First-principles data

Task: estimate the r2SCAN meta-GGA result for the ordered InP0.4As0.6(100) surface (C2, No. 5) (t_film = 14.2 Å).
Answer: calculated VBM–CBM gap 1.0 eV
As measured, InP0.4As0.6 (alloy, F-43m) has a band gap of 0.79 eV (film, 77 K, photoluminescence).